Ba2P (I4/mmm) was studied in r²SCAN+rVV10, where its density equals 4.48 g/cm³, its cohesive energy equals 3.70 eV/atom and its states at Fermi level equals 0.395 per eV per atom.
Within r²SCAN+rVV10, K2BaTe2 (P-3m1) is found to have a net magnetic moment of 0.00 μB per atom.
Within linear response in PBEsol, MnRu2 (Cmcm) is found to have an electron-phonon coupling λ of 0.51.
Within DFT (r2SCAN), Fe2Ni2Ir (C2) is found to have a volume of 12.0 Å³ per atom.
RuB3 (P21/m) was studied in DFT (r2SCAN), where its density equals 6.63 g/cm³, its energy above competing phases equals 49 meV/atom, its cohesive energy equals 6.40 eV/atom and its states at Fermi level equals 0.16 per eV per atom.
Within DFT (r2SCAN), SrIn2RuO6 (R3) (remark: the magnetic order is undecided) is found to have a net magnetic moment of 0.20 μB per atom.
Within DFT (r2SCAN), TcAu2Tl5 (P3) is found to have a density of 12.00 g/cm³, an energy above competing phases of 63 meV/atom, a cohesive energy of 2.92 eV/atom and a states at Fermi level of 0.50 per eV per atom.
Within the learned potential PET-OMATPES, at its own relaxed structure and not DFT's, iron monoaluminide (FeAl) (R-3m) is found to have a volume in a learned potential, at its own relaxed structure of 12.59 Å³ per atom, a formation energy in a learned potential, at its own relaxed structures of -0.195 eV per atom and an energy above rivals in a learned potential, at its own relaxed structures of 51 meV per atom. As measured, FeAl (Pm-3m) has a volume of 12.32 Å³/atom (diffraction). As measured, FeAl (B2, Pm-3m) has a formation enthalpy of -50 kJ/mol.
Ti2NbO5 (Pmn21) (non-spin-polarized) was studied in r²SCAN+U, where its volume equals 10.9 Å³ per atom.
Within r²SCAN+rVV10, Ni2TeS (C2/m) is found to have a theoretical band gap of 0.00 eV.
Ti4FeCoPd3Sn4 (P42mc) was studied in DFT (r2SCAN), where its shear modulus equals 57 GPa and its Young's modulus equals 149 GPa.
Fe2Co3Sn (P-3m1) was studied in DFT (r2SCAN), where its largest atomic moment equals 3.16 μB, its magnetisation equals 1.68 T, its size of the spin polarisation at Fermi level equals 82 % and its lead of parallel spins over the best other order equals 76 meV per magnetic atom.
LiFeTe2 (P-3m1) was studied in DFT (r2SCAN), where its shear modulus equals 20 GPa and its Young's modulus equals 52 GPa.
Within DFT (r2SCAN), Mg4V7Tc5O24 (R3) is found to have a volume of 10.2 Å³ per atom.
Within DFT (r2SCAN), the (14-50) surface of Ba6SrI14 (R-3) is found to have a surface energy of 0.20 J/m².
Within DFT (r2SCAN), BaGeIrO6 (P-31c) (remark: the magnetic order is undecided) is found to have a net magnetic moment of 0.00 μB per atom.
Within DFT-PBEsol, the (1 0 3) surface of HfFeGaH (P4/nmm) is found to have a work function of 4.26 eV.
Within hybrid DFT (HSE06), Cs2HgO2 (I4/mmm) is found to have a theoretical band gap of 3.51 eV.
Within DFT (r2SCAN), the (01-12) surface of Al4TiO8 (R-3m) (remark: perhaps lowered by a distortion) is found to have a surface energy of 0.81 J/m².
CsCr3Se4 (P6/mmm) was studied in DFT (r2SCAN) (remark: the magnetic order is undecided), where its net magnetic moment equals 0.00 μB per atom.
PtVSbS6 (P-1) was studied in r²SCAN+rVV10, where its net magnetic moment equals 0.00 μB per atom.
Ti3Nb2Mn5 (P-3m1) was studied in DFT (r2SCAN), where its volume equals 14.5 Å³ per atom.
bismuth vanadate (BiVO4) (Ama2) was studied in DFT (r2SCAN), where its theoretical least direct gap equals 3.08 eV.
Within DFT (r2SCAN), Cu11O6 (P21/c) is found to have a volume of 10.8 Å³ per atom.
Cr3TiTe6 (P-31m) was studied in SCAN (remark: the magnetic order is undecided), where its net magnetic moment equals 1.00 μB per atom.
Within r²SCAN+rVV10, ScNiZn3Bi4 (P21/m) is found to have a net magnetic moment of 0.00 μB per atom.
WGa (C2/m) was studied in DFT (r2SCAN), where its density equals 11.61 g/cm³, its energy above competing phases equals 74 meV/atom, its cohesive energy equals 5.39 eV/atom and its states at Fermi level equals 0.21 per eV per atom.
Within DFT (r2SCAN), CsBeVS3 (C2221) is found to have a density of 3.00 g/cm³, an energy above competing phases of 144 meV/atom and a cohesive energy of 4.20 eV/atom.
Within DFT (r2SCAN), CoRu4Rh3 (P-6m2) is found to have a volume of 13.3 Å³ per atom.
Ag2RhSiSe5 (P-1) was studied in r²SCAN+rVV10, where its density equals 6.31 g/cm³, its energy above competing phases equals 177 meV/atom, its cohesive energy equals 3.61 eV/atom and its states at Fermi level equals 0.20 per eV per atom.
YZn4Ge2 (Pnma) was studied in DFT (r2SCAN), where its density equals 6.56 g/cm³, its cohesive energy equals 2.85 eV/atom and its states at Fermi level equals 0.134 per eV per atom.
Within r²SCAN+rVV10, Bi2InO2SeSCl (I4mm) is found to have a bulk modulus of 80 GPa.